Calculated properties

Within MACE-MPA-0 (machine-learned potential), cubic BaPbO3 in Pm-3m is found to have a B_0 of 97 GPa.
As measured, unstrained PbZrO3 (orthorhombic (I), Pbam) has a bulk modulus of 154 GPa (K0' fixed at 4, Birch-Murnaghan fit, X-ray diffraction). cubic lead zirconate (PbZrO3) in Pm-3m (constrained to the PbTiO3 lattice) was studied in vdW-DF, where its B_0 equals 283 GPa.
monoclinic PdTi3Ge2Si2 in Pm was studied in SevenNet-0 (machine-learned potential) (remark: doubtful: it relaxed to a cell whose proportions differ from the given one's by over 8%), where its B_0 equals 126 GPa.
Within SevenNet-0 (machine-learned potential), tetragonal SrPbTi2O6 in P4/mmm (constrained to the SrCaTi2O6 lattice) is found to have a B_0 of 194 GPa.
monoclinic YLaSi2O7 in C2 was studied in DFT (PBE), where its B_0 equals 124 GPa.
Within PET-OMat-S (machine-learned potential), trigonal Ge2Si in P3m1 is found to have a B_0 of 67 GPa.
Within EAM (force field), trigonal NiCuAl2 in P3m1 (remark: doubtful: it relaxed to a cell whose proportions differ from the given one's by over 8%) is found to have a B_0 of 79 GPa.
orthorhombic Na3LiZn2S4 in Imm2 was studied in MACE-MPA-0 (machine-learned potential), where its B_0 equals 29 GPa.
Within EAM (force field), Co2AgAl2 in R-3m (remark: doubtful: it relaxed to a cell whose proportions differ from the given one's by over 8%) is found to have a B_0 of 115 GPa.
cubic Rb2PtH6 in Fm-3m (constrained to the Cs2PtH6 lattice) was studied in MACE-MPA-0 (machine-learned potential), where its B_0 equals 9 GPa.
Experimentally, InN (Fm-3m) has a bulk modulus of 170 GPa. rock-salt indium nitride was studied in DFT (PBE), where its B_0 equals 161 GPa.
Measurements on ZrFe2 (Fd-3m) find a bulk modulus of 148.2 GPa. Within EAM (force field), C15 ZrFe2 in Fd-3m is found to have a B_0 of 209 GPa.
Within PET-OMat-S (machine-learned potential), tetragonal La2FeAlO6 in P4/mmm is found to have a B_0 of 128 GPa.
Within SevenNet-l3i5 (machine-learned potential), tetragonal GaCu2Zn in P4/mmm is found to have a B_0 of 111 GPa.
Within EAM (force field), Fe2Co3Pd3 in P-4m2 is found to have a B_0 of 177 GPa.
Within PET-OMAD-S (machine-learned potential), GeBiInTe4 in P2 is found to have a B_0 of 26 GPa.